First-principles data

We ran vdW-DF2 on L12 Fe3Ga (Pm-3m, no. 221) (-1% biaxial strain in the (001) plane) and found that its V/N is 13 Å3/atom. As measured, unstrained Fe3Ga (Pm-3m) has a volume of 12.67 Å³/atom (diffraction).
We ran HSE06 on CdB2O4 (cadmium metaborate) (Cccm, no. 66) (remark: doubtful) and found that its hole effective mass mh* harmonically averaged over directions is 1.684 mₑ.
When Na2Ca2SbBi (P4mm) is calculated with AK13, the theoretical VBM–CBM gap is 2.2 eV.
We ran PET-MAD-S 1.6 (machine-learned potential) on Na5CuSbAs (R3m) and found that its V/N is 24 Å3/atom.
When Hf1 S1 Se7 Sn3 (P3m1, no. 156) is calculated with rVV10, the lowest q = 0 optical phonon frequency ν_opt (minus sign if imaginary) is 14.81 1/cm.
We ran r2SCAN on Ca1 Cd1 Cu4 O6 (Pmm2, no. 25) (-1.5% biaxial strain in the (100) plane) and found that its lattice parameter along the a axis is 4.075 Å, its unit cell dimension b is 9.864 Å, its unit cell dimension c is 3.501 Å, its density is 5.932 g cm⁻³, its maximum first-shell Cu–neighbour separation r_max is 2.040 Å and its strain perpendicular to the (100) plane is 0.883 %.
We ran PBEsol on Ba2 Ca1 O3 (C2/c, no. 15) and found that its theoretical lowest direct bandgap is 3.159 eV.
When Ca1 Ga2 Mg1 Pd2 (P-3m1, no. 164) is calculated with GAM (remark: doubtful: it relaxed to a cell whose proportions differ from the given one's by over 8%), the density of states N(E) averaged over approximately EF ± 0.2 eV is 0.442 states/eV per atom.
We ran mTASK on Ge2 Pb3 Se2 Te3 (Imm2, no. 44) and found that its theoretical lowest direct bandgap is 1.058 eV.
When H2 Hf1 Se1 (R3m, no. 160) is calculated with rev-vdW-DF2, the theoretical VBM–CBM gap is 0.2 eV.
When C1 Si2 Sn1 (R3m, no. 160) is calculated with SevenNet-l3i5 (machine-learned potential), the maximum phonon frequency at Γ (simulation cell) is 778.6 1/cm.
When SrAg2Zn (R-3m) is calculated with PBEsol, the V/N is 23 Å3/atom.
When Ag4 La3 Lu1 O4 (I4mm, no. 107) is calculated with r2SCAN+D3(BJ), the V/N is 20 Å3/atom.
We ran PBEsol on Co1 W1 (P4/mmm, no. 123) (remark: without LO-TO splitting) and found that its highest-frequency Γ mode without LO–TO splitting is 236 1/cm.
We ran B1WC on S3 Se1 Zn4 (P-43m, no. 215) (remark: doubtful: it includes the strain energy of another functional's geometry) and found that its alloy formation enthalpy from the F-43m parent compounds ZnS and ZnSe is 7.611 meV per atom.
When Al1 B1 N2 (R3m, no. 160) (+2.25% shear strain between [1-100] and [0001]) is calculated with r2SCAN, the theoretical VBM–CBM gap is 3.4 eV.
When PdSeO4 (C2/c) (+3.6% uniaxial strain along [100], other dimensions held) is calculated with PBEsol, the mean nearest-neighbor separation is 1.735 Å, the shortest O–X distance (X in the first shell) is 1.683 Å and the maximum first-shell O–neighbour separation r_max is 1.686 Å.
We ran r2SCAN+SOC on Al1 Mn1 Sn1 (I4mm, no. 107) and found that its theoretical VBM–CBM gap is 0.7 eV.
We ran PBEsol on C1 Co2 Ru1 Sc1 (P4/mmm, no. 123) (+2% biaxial strain in the (001) plane) (remark: without LO-TO splitting) and found that its highest-frequency Γ mode without LO–TO splitting is 619 1/cm.
When Mn1 Ti1 V2 (Immm, no. 71) is calculated with AM05, the density of states N(E) averaged over approximately EF ± 0.4 eV is 1.048 states/eV per atom.
We ran r2SCAN+D3(BJ) on ThNBr (P4/nmm) (-1% biaxial strain in the (001) plane) and found that its strain energy Es is 1.829 meV per atom and its mean in-plane normal stress in the tension-positive convention is -1.355 GPa.
When Ni5 Sn1 (Cmmm, no. 65) is calculated with PET-OMat-S (machine-learned potential), the enthalpy of formation is -0.1 eV per atom.
We ran LDA on Ge4TeSe3 (R3m) and found that its G_VRH is 33.21 GPa, its E_Hill is 81.40 GPa, its C11 is 114.5 GPa, its C12 is 25.37 GPa, its C13 is 31.38 GPa and its C33 is 58.46 GPa.
When eta-Ti3N2 is calculated with HSE06, the density of states N(E) averaged over approximately EF ± 0.2 eV is 0.460 states/eV per atom.
We ran PBEsol on Al2Ga3N3O3 (Pmm2) and found that its electron effective mass is 0.27 mₑ.
We ran PBEsol on Al2 N3 Sc1 (Immm, no. 71) and found that its theoretical lowest direct bandgap is 2.214 eV.
When Mo1 Rh2 Zn1 (P4/mmm, no. 123) is calculated with PET-OMat-S (machine-learned potential), the bulk modulus B is 203 GPa.
We ran TASK on Cs1 F6 K1 Zr1 (P312, no. 149) (-1.5% biaxial strain in the (10-10) plane) and found that its theoretical VBM–CBM gap is 8.8 eV.
We ran r2SCAN on SrCa2PbTe3Se (Pm) and found that its orientationally averaged electronic relative permittivity εr,∞ is 6.991 and its orientationally averaged refractive index in the long-wavelength limit is 2.644.
When Cr1 Cu8 (I4/mmm, no. 139) is calculated with r2SCAN, the lowest q = 0 optical phonon frequency ν_opt (minus sign if imaginary) is 131.2 1/cm.
We ran HSE12 on anti-NiAs-type niobium(III) nitride (-1.6% uniaxial strain along [0001]) and found that its lowest q = 0 optical phonon frequency ν_opt (minus sign if imaginary) is 190.7 1/cm.
When Al1 As2 B4 P3 (R3m, no. 160) (at 1.5 GPa) is calculated with PET-OMAD-S (machine-learned potential) (remark: without LO-TO splitting), the highest-frequency Γ mode without LO–TO splitting is 760 1/cm.